Computed values

PET-OMat-S (machine-learned potential) gives TiMn₂Sb (Fm-3m, #225) a mean atomic volume of 14 Å3/atom.
HSE gives CsZnInP₂ (C2/m, #12) a mean atomic volume of 29 Å3/atom.
Experiment gives MgS (Fm-3m) a volume of 17.61 Å³/atom (diffraction). AFQMC gives zincblende magnesium monosulfide a mean atomic volume of 23 Å3/atom.
MACE-MPA-0 (machine-learned potential) gives ordered Ca₃Sn₀.₅Si₀.₅O (P4/mmm, #123) a mean atomic volume of 22 Å3/atom.
r²SCAN predicts that Nb₄TaAlMo₂ (P4/mmm, #123) has a mean atomic volume of 17 Å3/atom.
EAM (force field) gives TiTaMo₂ (P4mm, #99) a mean atomic volume of 17 Å3/atom.
GGA-PBEsol predicts that Sr4LiAg3Te4F4 (I-42m) has a mean atomic volume of 22 Å3/atom.
PBEsol+D3 gives ordered Ga₀.₂₅Al₀.₇₅P₀.₅As₀.₅ (Amm2, #38) a mean atomic volume of 21 Å3/atom.
r²SCAN predicts that ordered Mg₀.₅Cd₀.₅Pt₂Ga (Cmmm, #65) has a mean atomic volume of 15 Å3/atom.
r²SCAN gives Pb₃ZnSTeSe₂ (Amm2, #38) a mean atomic volume of 30 Å3/atom.
SevenNet-l3i5+D3(BJ) (machine-learned potential) predicts that Ga₆Se₅S (Cm, #8) has a mean atomic volume of 24 Å3/atom.
r²SCAN predicts that Ta3Ir (Pm-3n) has a mean atomic volume of 17 Å3/atom.
r²SCAN predicts that Pt₃AgO₆ (Cmmm, #65) has a mean atomic volume of 12 Å3/atom.
When TiO (Fm-3m) is measured, the volume is 9.11 Å³/atom (diffraction). WC gives TiO (Fm-3m) a mean atomic volume of 10 Å3/atom.
r²SCAN predicts that Mg2Zn3S5 (C2) has a mean atomic volume of 21 Å3/atom.
r²SCAN predicts that ordered Hg₀.₅Zn₀.₅Se₀.₅Te₀.₅ (P3m1, #156) has a mean atomic volume of 29 Å3/atom.